{"formula": "SrSi2", "sg": "P4332", "xc": "r2SCAN", "ρ [g/cm^3]": 3.415, "nearest-neighbor distance averaged over all atoms [Å]": 2.682, "lattice parameter a [Å]": 6.540, "mean Sr–neighbor distance (8 nearest neighbors) [Å]": 3.289, "observed": "density 3.35 g/cm³ (cubic), a = 6.535 Å (SrSi2 type, cubic)"}
{"formula": "Ba3Ga3Ge2SbO14", "sg": "P321", "xc": "MACE-MPA-0 (machine-learned potential)", "elastic stiffness coefficient c44 [GPa]": 48.92, "Hill-averaged Poisson ratio": 0.299, "longitudinal wave velocity of the polycrystalline aggregate [km s⁻¹]": 5.192, "transverse elastic wave velocity in the polycrystal [km s⁻¹]": 2.780, "Debye temperature from elastic wave velocities [K]": 372.8}
{"formula": "In3Al2Sb2As3", "sg": "R3m", "xc": "PBEsol", "volume per atom [Å^3/atom]": 28.5}
{"formula": "LuNi2Si2", "sg": "I4/mmm", "xc": "PBEsol", "softest optical mode frequency at q = 0 (negative if unstable) [cm⁻¹]": 139.3}
{"formula": "Ni2In-type calcium dihydride", "sg": "P63/mmc", "case": "relaxed from P63/mmc", "xc": "LDA", "energy per atom referenced to the Pnma structure [meV/atom]": 37.56}
{"formula": "YRu2P2", "sg": "I4/mmm", "xc": "r2SCAN", "volume per atom [Å^3/atom]": 15.6}
{"formula": "BaMg2Cu2", "sg": "I4/mmm", "xc": "PET-OMat-S (machine-learned potential)", "softest optical mode frequency at q = 0 (negative if unstable) [cm⁻¹]": 90.76}
{"formula": "ordered PbGe0.5Sn0.5", "sg": "P3m1", "case": "(0001)-plane biaxial strain: -2.4%", "xc": "PBEsol", "volume per atom [Å^3/atom]": 33.6}
{"formula": "Ti5VNiPd", "sg": "Pmm2", "case": "+3% biaxial strain in the (100) plane", "xc": "PET-OMat-S (machine-learned potential)", "remark": "without LO-TO splitting", "maximum zone-center phonon frequency (no LO-TO splitting) [cm⁻¹]": 309}
{"formula": "PtAg3", "sg": "Pm-3m", "case": "(111)-plane biaxial strain: +1%", "xc": "mBEEF", "calculated energy band gap [eV]": 0.00}
{"formula": "WNbMo3", "sg": "R3m", "xc": "OFR2", "electronic DOS in a window of about ±0.2 eV centered on the Fermi energy [states/eV per atom]": 0.442}
{"formula": "Co2ZrSi2", "sg": "Fmmm", "xc": "PBEsol", "electronic DOS in a window of about ±0.4 eV centered on the Fermi energy [states/eV per atom]": 0.570}
{"formula": "barium yttrium tantalate (Ba2YTaO6)", "sg": "C2/m", "xc": "MACE-MPA-0 (machine-learned potential)", "volume per atom [Å^3/atom]": 15.6}
{"formula": "Rb4Pd2SeS3", "sg": "Cm", "xc": "r2SCAN", "remark": "doubtful", "hole conductivity effective mass (directional harmonic mean) [mₑ]": 1.226}
{"formula": "Y2CoAl3", "sg": "Cm", "xc": "PBEsol+DMFT", "calculated energy band gap [eV]": 0.00}
{"formula": "Zr2Cd3", "sg": "P4/nmm", "xc": "HSE06", "softest optical mode frequency at q = 0 (negative if unstable) [cm⁻¹]": 42.54}
{"formula": "ordered Cd0.2Hg0.8S", "sg": "I-4", "xc": "Stillinger-Weber (force field)", "softest optical mode frequency at q = 0 (negative if unstable) [cm⁻¹]": 75.38}
{"formula": "SnSi2O6", "sg": "Ima2", "xc": "HSE06", "remark": "doubtful: it includes the strain energy of another functional's geometry", "energy relative to the composition-weighted average of SiO2 and SnO2 in their Ibam forms [meV/atom]": 35.84}
{"formula": "Pb3Cl3I2Br", "sg": "R3", "xc": "LDA", "electron effective mass [mₑ]": 0.37}
{"formula": "MoW2N3", "sg": "Cm", "xc": "TASK", "electronic DOS in a window of about ±0.2 eV centered on the Fermi energy [states/eV per atom]": 0.479}
{"formula": "TeOBr2", "sg": "Pca21", "xc": "r2SCAN+D3(BJ)", "remark": "doubtful: it relaxed to a cell whose proportions differ from the given one's by over 8%", "volume per atom [Å^3/atom]": 26.1}
{"formula": "Ge7C", "sg": "Amm2", "case": "(001)-plane biaxial strain: -0.8%", "xc": "PBEsol", "electronic DOS in a window of about ±0.2 eV centered on the Fermi energy [states/eV per atom]": 0.130, "E_strained − E_unstrained [meV/atom]": 1.059, "mean biaxial stress (tension positive) [GPa]": -1.089}
{"formula": "HfTaGe4", "sg": "C2/m", "xc": "r2SCAN", "formation enthalpy [eV/atom]": -0.18}
{"formula": "LiIBr2", "sg": "P63/mmc", "case": "uniaxial strain ε = -1% along [1-100]", "xc": "r2SCAN", "lattice parameter a [Å]": 4.197, "unit-cell parameter c [Å]": 16.33, "ρ [g/cm^3]": 3.889, "nearest-neighbor distance averaged over all atoms [Å]": 2.737, "shortest Br–X distance (X in the first shell) [Å]": 2.725, "largest Br–ligand distance in the first coordination shell [Å]": 2.792}
{"formula": "In7N3As3Sb", "sg": "Imm2", "case": "-2.4% uniaxial deformation along [001], cell otherwise fixed", "xc": "PET-OMAD-S (machine-learned potential)", "softest optical mode frequency at q = 0 (negative if unstable) [cm⁻¹]": 28.46}
{"formula": "Ba2Lu2O5", "sg": "P4/mmm", "xc": "PBEsol", "remark": "without LO-TO splitting", "maximum zone-center phonon frequency (no LO-TO splitting) [cm⁻¹]": 723}
{"formula": "cubic diamond (carbon)", "case": "uniaxial strain ε = -1% along [110]", "xc": "AM05", "volume per atom [Å^3/atom]": 5.6, "observed": "unstrained C (Fd-3m): volume 5.67 Å³/atom (303 K, diffraction)"}
{"formula": "Li2TlGaTe4", "sg": "I-4", "xc": "PET-OMat-S (machine-learned potential)", "remark": "without LO-TO splitting", "maximum zone-center phonon frequency (no LO-TO splitting) [cm⁻¹]": 311}
{"formula": "BaMgPd2Zn2", "sg": "P-3m1", "xc": "PBEsol", "formation enthalpy [eV/atom]": -0.49}
{"formula": "Li2SnO3", "sg": "Cmmm", "xc": "PBEsol", "softest optical mode frequency at q = 0 (negative if unstable) [cm⁻¹]": 225.9}
{"formula": "Mg3ZnY2Si4", "sg": "Fmmm", "xc": "r2SCAN-L", "remark": "doubtful: the cell and its end members may not have kept one structure", "energy relative to the composition-weighted average of Mg2YSi2 and Zn2YSi2 in their P4/mmm forms [meV/atom]": 1.576}
{"formula": "TaMoS3Te", "sg": "P3m1", "xc": "r2SCAN+D3(BJ)", "spin polarisation in the vicinity of the Fermi level [%]": -39.74, "largest atomic spin magnetic moment [μ_B]": 0.362}